Calculated properties

* In$_{8}$P$_{3}$NAs$_{4}$ in R3m, No. 160: MACE-MPA-0 (machine-learned potential) shear modulus (VRH average) 23.59 GPa, VRH Young's modulus 62.59 GPa, single-crystal elastic constant C11 98.31 GPa, single-crystal elastic constant C12 43.53 GPa, single-crystal elastic constant C13 37.91 GPa, single-crystal elastic constant C33 105.4 GPa
* Ba$_{2}$LaAg$_{5}$O$_{6}$ in C2/m, No. 12: MACE-MPA-0 (machine-learned potential) shear modulus (VRH average) 20.25 GPa, VRH Young's modulus 55.55 GPa
* Si2CSn in Pmm2: PET-OMat-S (machine-learned potential) shear modulus (VRH average) 27.72 GPa, VRH Young's modulus 75.44 GPa, Poisson's ratio from the Hill-averaged bulk and shear moduli 0.361, hardness (Vickers, empirical estimate) 4.186 GPa, longitudinal sound velocity v$_{l}$ (polycrystalline) 5.414 km s⁻¹, v$_{t}$ (polycrystal) 2.528 km s⁻¹
* LaScF$_{6}$ in P-3m1, No. 164: SevenNet-l3i5+D3(BJ) (machine-learned potential) shear modulus (VRH average) 32.66 GPa, VRH Young's modulus 87.28 GPa, single-crystal elastic constant C11 132.0 GPa, single-crystal elastic constant C12 78.17 GPa, single-crystal elastic constant C13 23.27 GPa, single-crystal elastic constant C33 305.1 GPa
* ordered Si$_{0.5}$Sn$_{0.5}$ in P6$_{3}$/mmc, No. 194: SevenNet-l3i5 (machine-learned potential) shear modulus (VRH average) 12.42 GPa, VRH Young's modulus 34.42 GPa, energy per atom referenced to the Pmma structure 296.6 meV atom⁻¹, Poisson's ratio from the Hill-averaged bulk and shear moduli 0.386, longitudinal sound velocity v$_{l}$ (polycrystalline) 3.555 km s⁻¹, v$_{t}$ (polycrystal) 1.534 km s⁻¹
* InGa$_{2}$P$_{3}$ in Imm2, No. 44, pressurized to 1 GPa: PET-MAD-S 1.6 (machine-learned potential) shear modulus (VRH average) 42.89 GPa, VRH Young's modulus 108.7 GPa, Poisson's ratio from the Hill-averaged bulk and shear moduli 0.267, longitudinal sound velocity v$_{l}$ (polycrystalline) 5.511 km s⁻¹, v$_{t}$ (polycrystal) 3.108 km s⁻¹, elastic Debye temperature θ$_{D}$ 369.4 K
* HfMoN$_{2}$ in P-6, No. 174: PET-OMat-S (machine-learned potential) shear modulus (VRH average) 134.3 GPa, VRH Young's modulus 346.4 GPa, single-crystal elastic constant C11 430.4 GPa, single-crystal elastic constant C12 221.5 GPa, single-crystal elastic constant C13 154.7 GPa, single-crystal elastic constant C33 543.3 GPa
* MnFeNi$_{2}$ in Pmmm, No. 47: PET-OMat-S (machine-learned potential) shear modulus (VRH average) 59.55 GPa, VRH Young's modulus 154.6 GPa, Poisson's ratio from the Hill-averaged bulk and shear moduli 0.298, longitudinal sound velocity v$_{l}$ (polycrystalline) 5.056 km s⁻¹, v$_{t}$ (polycrystal) 2.714 km s⁻¹, elastic Debye temperature θ$_{D}$ 397.2 K
* ZrTi7N4 in Amm2: PET-MAD-S 1.6 (machine-learned potential) shear modulus (VRH average) 102.1 GPa, VRH Young's modulus 260.7 GPa
* SnSi$_{11}$ in C222, No. 21: PET-OMat-S (machine-learned potential) shear modulus (VRH average) 29.31 GPa, VRH Young's modulus 79.34 GPa, Poisson's ratio from the Hill-averaged bulk and shear moduli 0.353, longitudinal sound velocity v$_{l}$ (polycrystalline) 6.002 km s⁻¹, v$_{t}$ (polycrystal) 2.857 km s⁻¹, elastic Debye temperature θ$_{D}$ 376.0 K
* InGaSb2 in P3m1: PET-OMAD-S (machine-learned potential) shear modulus (VRH average) 21.20 GPa, VRH Young's modulus 54.77 GPa, single-crystal elastic constant C11 71.67 GPa, single-crystal elastic constant C12 32.04 GPa, single-crystal elastic constant C13 24.41 GPa, single-crystal elastic constant C33 90.05 GPa
* Cs$_{2}$SnF$_{6}$ in Fm-3m, No. 225: PET-MAD-S 1.6+D3(BJ) (machine-learned potential) shear modulus (VRH average) 18.72 GPa, VRH Young's modulus 42.28 GPa, single-crystal elastic constant C11 43.46 GPa, single-crystal elastic constant C12 6.79 GPa, single-crystal elastic constant C44 18.98 GPa, Poisson's ratio from the Hill-averaged bulk and shear moduli 0.129
* GeSiO$_{3}$ in Pm-3m, No. 221: PBEsol shear modulus (VRH average) 141.2 GPa, VRH Young's modulus 354.2 GPa, single-crystal elastic constant C11 360.9 GPa, single-crystal elastic constant C12 179.6 GPa, single-crystal elastic constant C44 190.2 GPa
* anatase HfO2 in I41/amd: PBEsol shear modulus (VRH average) 47.81 GPa, VRH Young's modulus 132.6 GPa, single-crystal elastic constant C11 376.0 GPa, single-crystal elastic constant C12 106.0 GPa, single-crystal elastic constant C13 147.0 GPa [expt.: HfO2 (P21/c): shear modulus 109.2 GPa (powder, sonic resonance at room temperature); HfO2 (monoclinic, P21/c): Young's modulus 240 GPa (298 K)]
* ordered Ge$_{0.5}$Si$_{0.5}$O$_{2}$ in F-43m, No. 216: rigid-ion Morse (force field) shear modulus (VRH average) 41.05 GPa, VRH Young's modulus 110.9 GPa, single-crystal elastic constant C11 152.5 GPa, single-crystal elastic constant C12 108.9 GPa, single-crystal elastic constant C44 62.67 GPa, Poisson's ratio from the Hill-averaged bulk and shear moduli 0.350
* ordered Ta$_{0.25}$Nb$_{0.75}$N in Pmm2, No. 25: MACE-MPA-0 (machine-learned potential) shear modulus (VRH average) 151.8 GPa, VRH Young's modulus 396.8 GPa, Poisson's ratio from the Hill-averaged bulk and shear moduli 0.307, longitudinal sound velocity v$_{l}$ (polycrystalline) 7.479 km s⁻¹, v$_{t}$ (polycrystal) 3.945 km s⁻¹, elastic Debye temperature θ$_{D}$ 590.9 K
* TiAg$_{3}$ in Pm-3m, No. 221: EAM (force field) shear modulus (VRH average) 30.92 GPa, VRH Young's modulus 84.76 GPa, single-crystal elastic constant C11 129.2 GPa, single-crystal elastic constant C12 99.42 GPa, single-crystal elastic constant C44 50.14 GPa, Poisson's ratio from the Hill-averaged bulk and shear moduli 0.371
* Zn3SSeTe in #156: SevenNet-0 (machine-learned potential) shear modulus (VRH average) 18.67 GPa, VRH Young's modulus 50.44 GPa, single-crystal elastic constant C11 84.20 GPa, single-crystal elastic constant C12 44.42 GPa, single-crystal elastic constant C13 38.21 GPa, single-crystal elastic constant C33 97.00 GPa
* AuCuAs in P4/nmm: PET-OMat-S (machine-learned potential) shear modulus (VRH average) 10.82 GPa, VRH Young's modulus 31.33 GPa, single-crystal elastic constant C11 109.9 GPa, single-crystal elastic constant C12 83.83 GPa, single-crystal elastic constant C13 96.49 GPa, single-crystal elastic constant C33 169.6 GPa
* Ba$_{2}$PbSnO$_{6}$ in Fm-3m, No. 225: r2SCAN (remark: doubtful) shear modulus (VRH average) 84.35 GPa, VRH Young's modulus 206.5 GPa, single-crystal elastic constant C11 246.6 GPa, single-crystal elastic constant C12 63.63 GPa, single-crystal elastic constant C44 79.89 GPa, Poisson's ratio from the Hill-averaged bulk and shear moduli 0.224
* Li$_{4}$PbSe$_{2}$I$_{2}$ in P4/mmm, No. 123: PET-MAD-S 1.6 (machine-learned potential) shear modulus (VRH average) 12.12 GPa, VRH Young's modulus 31.21 GPa, single-crystal elastic constant C11 41.73 GPa, single-crystal elastic constant C12 22.29 GPa, single-crystal elastic constant C13 15.71 GPa, single-crystal elastic constant C33 33.39 GPa
* IrPd$_{3}$Si$_{4}$ in Pm, No. 6: PET-OMat-S (machine-learned potential) shear modulus (VRH average) 66.72 GPa, VRH Young's modulus 175.6 GPa
* Cd4HgTe5 in Imm2: Stillinger-Weber (force field) shear modulus (VRH average) 18.73 GPa, VRH Young's modulus 49.00 GPa
* Ba2SrNb3O9 in P-3m1: MACE-MPA-0 (machine-learned potential) shear modulus (VRH average) 72.03 GPa, VRH Young's modulus 187.9 GPa, single-crystal elastic constant C11 252.0 GPa, single-crystal elastic constant C12 106.3 GPa, single-crystal elastic constant C13 122.4 GPa, single-crystal elastic constant C33 234.7 GPa
* GeO$_{2}$ in R32, No. 155: rigid-ion Morse (force field) shear modulus (VRH average) 16.03 GPa, VRH Young's modulus 43.53 GPa, single-crystal elastic constant C11 51.13 GPa, single-crystal elastic constant C12 29.00 GPa, single-crystal elastic constant C13 64.70 GPa, single-crystal elastic constant C33 190.9 GPa [expt.: GeO2 (amorphous, vitreous): shear modulus 18.1 GPa (298 K), Young's modulus 45 GPa (77 K)]
* Ba$_{2}$SrHf$_{3}$O$_{9}$ in P-3m1, No. 164: MACE-MPA-0 (machine-learned potential) shear modulus (VRH average) 97.21 GPa, VRH Young's modulus 242.8 GPa, single-crystal elastic constant C11 288.4 GPa, single-crystal elastic constant C12 94.27 GPa, single-crystal elastic constant C13 101.7 GPa, single-crystal elastic constant C33 278.8 GPa
* ordered PbSn$_{0.5}$Ge$_{0.5}$ in P-4m2, No. 115: MACE-MPA-0 (machine-learned potential) shear modulus (VRH average) 7.81 GPa, VRH Young's modulus 21.51 GPa, single-crystal elastic constant C11 40.49 GPa, single-crystal elastic constant C12 20.17 GPa, single-crystal elastic constant C13 25.41 GPa, single-crystal elastic constant C33 37.66 GPa
* ordered Ta$_{2.5}$Nb$_{0.5}$CN$_{2}$ in Cm, No. 8: PET-OMat-S (machine-learned potential) shear modulus (VRH average) 169.6 GPa, VRH Young's modulus 426.2 GPa, Poisson's ratio from the Hill-averaged bulk and shear moduli 0.257, longitudinal sound velocity v$_{l}$ (polycrystalline) 6.393 km s⁻¹, v$_{t}$ (polycrystal) 3.657 km s⁻¹, elastic Debye temperature θ$_{D}$ 531.9 K
* NiHfO$_{3}$ in R-3, No. 148: SevenNet-l3i5 (machine-learned potential) shear modulus (VRH average) 60.66 GPa, VRH Young's modulus 162.3 GPa, single-crystal elastic constant C11 282.8 GPa, single-crystal elastic constant C12 165.7 GPa, single-crystal elastic constant C13 107.3 GPa, single-crystal elastic constant C33 211.7 GPa
* ordered Al$_{0.5}$In$_{1.5}$O$_{3}$ in R32, No. 155, ordered, space group R3, 38% unlike pairs: SevenNet-0 (machine-learned potential) shear modulus (VRH average) 61.47 GPa, VRH Young's modulus 163.6 GPa, highest phonon frequency at q = 0 for the cell used in the calculation 597.6 cm^-1, E − E(R3 order, 50% unlike pairs) -1.271 meV atom⁻¹, Poisson's ratio from the Hill-averaged bulk and shear moduli 0.331, longitudinal sound velocity v$_{l}$ (polycrystalline) 6.148 km s⁻¹
* CdMgAl4O8 in F-43m: SevenNet-l3i5 (machine-learned potential) shear modulus (VRH average) 74.97 GPa, VRH Young's modulus 197.9 GPa, single-crystal elastic constant C11 240.7 GPa, single-crystal elastic constant C12 154.5 GPa, single-crystal elastic constant C44 108.6 GPa
* ordered Hg$_{0.25}$Zn$_{0.75}$S in P3m1, No. 156: PET-OMat-S+D3(BJ) (machine-learned potential) shear modulus (VRH average) 27.28 GPa, VRH Young's modulus 72.39 GPa, single-crystal elastic constant C11 101.5 GPa, single-crystal elastic constant C12 52.24 GPa, single-crystal elastic constant C13 47.18 GPa, single-crystal elastic constant C33 134.8 GPa